Ge1 Sb2 Se2 Sn1 Te3 (Cm) by PBE => calculated band-gap energy 0.00 eV
Al1 N5 Sc4 (Immm), (010) facet, slab thickness = 6.6 Å by PET-OMat-S+D3(BJ) (machine-learned potential) => surface energy σ 1.63 J m⁻²
Cs2Rb2Au7Sn2 (R3m) by PBEsol => D(E) averaged from about 0.4 eV below to about 0.4 eV above EF 0.259 states/eV per atom, formation energy referenced to the R-3m phases of Cs4Au7Sn2 and Rb4Au7Sn2 0.791 meV per atom
N5 Sc3 Y2 (Immm), (010) facet, slab thickness = 7.0 Å by PBEsol => surface energy σ 1.17 J m⁻²
La1 O2 Rb1 (R-3m) by PBE => lattice parameter a 3.756 Å, unit-cell parameter c 19.80 Å; vs experiment: a = 3.739, c = 19.64 Å (diffraction)
HfWO5 (Pm) by PBEsol => lattice parameter a 3.875 Å, unit-cell edge length b 3.795 Å, unit-cell parameter c 6.558 Å, mass density 7.710 g/cm³, average nearest-neighbour interatomic distance 1.895 Å, mean nearest-neighbour (NN) distance of tungsten for a coordination number of 6 1.920 Å
Au1 Cd1 P3 (C2/m) by LAK => D(E) averaged from about 0.4 eV below to about 0.4 eV above EF 0.218 states/eV per atom
Mo3 S8 Ta1 (P-6m2), As_{S} (site 1 of 4), on 1 of 24 sublattice sites by GFN1-xTB (tight binding) => D(E) averaged from about 0.4 eV below to about 0.4 eV above EF 0.266 states/eV per atom
bismuth, (0001) thin film, with a thickness of about 8 Å by r2SCAN (remark: doubtful) => work function Φ 4.25 eV
Al1 N2 Sc1 (Pmmn) by PBEsol => formation energy per atom -1.66 eV per atom
GeSb2Se2Te2 (R3m), sheet, 1 layer by rev-vdW-DF2 => formation energy per atom -0.13 eV per atom
rutile vanadium dioxide, (100) facet, slab thickness = 11.4 Å by PBE (remark: doubtful) => calculated band-gap energy 0.00 eV; vs experiment: bulk VO2 (monoclinic): band gap = 0.7 eV (semiconducting phase below 68 C)